When orthorhombic Cs2WO3Te [Cmc2_1] is calculated with r2SCAN+rVV10, the volume is 30.0 Å³/atom.
We ran r2SCAN+rVV10 on Tl2HgCd2Te4 [C2/c] and found that its volume is 32.4 Å³/atom.
Measurements on P4S3I2 (P-1) find a volume of 29.18 Å³/atom (diffraction). When monoclinic P4S3I2 [P2_1/m] is calculated with r2SCAN+D4, the volume is 30.5 Å³/atom.
When KNa3FeO3 [Cmc21] is calculated with r2SCAN, the volume is 18.2 Å³/atom.
In experiments on K2NiO2 (I4/mmm), the volume is 20.06 Å³/atom (diffraction). When orthorhombic K2NiO2 [Immm] (nonmagnetic calculation) is calculated with r2SCAN+rVV10, the volume is 15.3 Å³/atom.
When WF3 [P63/mcm] (no spin) is calculated with r2SCAN+rVV10, the volume is 13.9 Å³/atom.
When orthorhombic Rb2OsTaO6 [Imma] is calculated with r2SCAN, the volume is 14.9 Å³/atom.
When tetragonal Zn2AlNbN4 [I-4] is calculated with r2SCANh, the volume is 11.9 Å³/atom.
In the lab, Al (Fm-3m) shows a volume of 16.41 Å³/atom (diffraction). When Al [Fm-3m] is calculated with PBE, the volume is 16.5 Å³/atom.
We ran r2SCAN+rVV10 on triclinic PdPt2Cl6 [P-1] and found that its volume is 22.7 Å³/atom.
We ran HSE06 on monoclinic NaLa2NbO6 [P2_1/c] and found that its volume is 13.8 Å³/atom.
When monoclinic Na2Sr3V2F12 [C2/m] is calculated with r2SCAN+U, the volume is 15.4 Å³/atom.
When orthorhombic Hf5NiIr4 [Cmcm] is calculated with r2SCAN, the volume is 17.6 Å³/atom.
We ran r2SCAN on cubic CsMgVO4 [F-43m] and found that its volume is 21.2 Å³/atom.
When orthorhombic Li3AlP2 [Ibam] is calculated with r2SCAN, the volume is 16.3 Å³/atom.
When monoclinic Sr2Ni3Sb2O12 [C2/m] is calculated with r2SCAN, the volume is 13.4 Å³/atom.
When monoclinic Cs3NaLiF5 [Cm] is calculated with r2SCAN0, the volume is 19.9 Å³/atom.
We ran r2SCAN+rVV10 on tetragonal NaNiN [P4_2/mmc] and found that its volume is 14.0 Å³/atom.
When Ag2Zn2TeO6 [C2/m] is calculated with r2SCANh, the volume is 13.8 Å³/atom.
Measurements on NiV2O6 (P-1) find a volume of 10.88 Å³/atom (diffraction). We ran PBEsol on NiV2O6 [P21/c] and found that its volume is 9.6 Å³/atom.
When tetragonal MnFeAsO6 [P-42_1m] is calculated with r2SCAN+U, the volume is 9.6 Å³/atom.
When trigonal ScCrIrO6 [P-31c] is calculated with r2SCAN, the volume is 10.9 Å³/atom.
When Cr2SiB2 [P63/mmc] (no spin) is calculated with r2SCAN, the volume is 9.6 Å³/atom.
We ran PBE on triclinic Bi2Si2O7 [P-1] (nonmagnetic calculation) and found that its volume is 14.2 Å³/atom.
When orthorhombic Au4In3Sn [Pmm2] is calculated with r2SCAN, the volume is 21.3 Å³/atom.
We ran rev-vdW-DF2 on rhombohedral La2GeBr2 [R-3m] and found that its volume is 33.2 Å³/atom.
When orthorhombic RhPd8As [Cmcm] is calculated with PBE, the volume is 15.7 Å³/atom.
Measurements on TiO (Fm-3m) find a volume of 9.11 Å³/atom (diffraction). When ε-TiO is calculated with PBE, the volume is 10.4 Å³/atom.
When monoclinic NiFeF6 [P2_1/c] is calculated with r2SCAN+U, the volume is 11.6 Å³/atom.
We ran r2SCAN on CaRh3Ge2 [Imma] and found that its volume is 16.9 Å³/atom.
As measured, BaCu2O2 (I41/amd) has a volume of 16.48 Å³/atom (diffraction). We ran r2SCAN on orthorhombic BaCu2O2 [C222] and found that its volume is 19.6 Å³/atom.
When orthorhombic YMnGa [Imma] is calculated with r2SCAN, the volume is 19.6 Å³/atom.